First-principles data

With GGA-PBEsol, we obtain for orthorhombic K2BiSbF12 (Cmmm) (under uniaxial strain of +1.5% in the [100] direction) a lattice constant a of 7.587 Å, a lattice constant c of 9.841 Å, a density of 3.736 g/cm³, a mean distance to the nearest neighbour of 2.041 Å and a longest distance from K to its first shell of neighbours of 2.656 Å.

With DFT-LDA, we obtain for orthorhombic InGaPAs (Pmm2) a calculated smallest direct gap of 0.316 eV.

With PET-OMat-S+D3(BJ) (machine-learned potential), we obtain for InGa3Te4 (P3m1) (on the lattice of InGa3Se4) an elastic constant C44 of 17.71 GPa and a Poisson's ratio (Hill average) of 0.338.

Calculations on tetragonal LuPd2 (I4/mmm) with PET-OMat-S (machine-learned potential) yield a shear modulus (Hill average) of 24.71 GPa, a Young's modulus (Hill average) of 68.96 GPa, an elastic constant C11 of 118.4 GPa, an elastic constant C12 of 107.2 GPa, an elastic constant C13 of 93.86 GPa and an elastic constant C33 of 168.0 GPa.

With r2SCAN+D3(BJ), we obtain for TeSe3 (P4/mmm) (-0.8% uniaxial strain along [001]) (remark: doubtful) a density of states within about 0.2 eV of the Fermi level of 0.487 states/eV per atom.

With GGA-PBEsol, we obtain for orthorhombic Pd2GeSi (Pmc21) ((001) biaxial strain, ε = +1.5%) a lattice constant a of 3.571 Å, a lattice constant b of 6.238 Å, a lattice constant c of 5.547 Å, a density of 8.427 g/cm³, a mean distance to the nearest neighbour of 2.452 Å and a shortest distance from Si to its first shell of neighbours of 2.416 Å.

Calculations on TiSiO4 (Cmmm) (+1% uniaxial strain along [001]) with GGA-PBE yield a volume of 9 Å³ per atom.

With GGA-PBEsol, we obtain for rhombohedral B2Al3N5 (R3m) a calculated band gap of 2.9 eV.

With WC, we obtain for monoclinic Pd2Se3S (P21) ((001) biaxial strain, ε = +2%) a density of states within about 0.4 eV of the Fermi level of 0.354 states/eV per atom.

Calculations on beta-AlNi with GGA-PBEsol yield a bulk modulus of 174 GPa. Measurements on it find a bulk modulus of 158 GPa.

Calculations on a nanosheet of Ge2Sb2S5 with r²SCAN yield a calculated band gap of 0.8 eV.

Calculations on 8H-SiC (P63mc) (+1.5% uniaxial strain along [11-20], other dimensions held) with GFN1-xTB (tight binding) yield an electron effective mass of 0.55 electron masses. As measured, unstrained SiC (phase not stated) has an electron mass of 0.6 m_e.

With GGA-PBEsol, we obtain for tetragonal PbAl2ZrO6 (P4/mmm) (remark: doubtful) a hole mass (harmonic mean over directions) of 0.461 m_e.

With r²SCAN, we obtain for monoclinic IrNi3Ge2Si2 (Pm) (external pressure of 3 GPa) a calculated band gap of 0.0 eV.

With GGA-PBEsol, we obtain for tetragonal ZrHfO4 (P-4m2) ((001) biaxial strain, ε = -1%) a lattice constant a of 3.533 Å, a lattice constant c of 5.177 Å, a density of 8.572 g/cm³, a mean distance to the nearest neighbour of 2.057 Å, a shortest distance from O to its first shell of neighbours of 2.052 Å and a longest distance from O to its first shell of neighbours of 2.063 Å.

With GGA-PBEsol, we obtain for rutile (titanium dioxide) (under uniaxial strain of +0.75% in the [001] direction) a lattice constant a of 4.579 Å, a lattice constant c of 2.961 Å, a density of 4.271 g/cm³, a mean distance to the nearest neighbour of 1.948 Å, a shortest distance from O to its first shell of neighbours of 1.948 Å and a longest distance from O to its first shell of neighbours of 1.973 Å. Experiment gives unstrained TiO2 (rutile, P42/mnm) a density of 4260 kg/m³, or 4.26 g/cm³ (298 K). Experiment gives unstrained TiO2 (tP6, P42/mnm) a = 4.59 Å.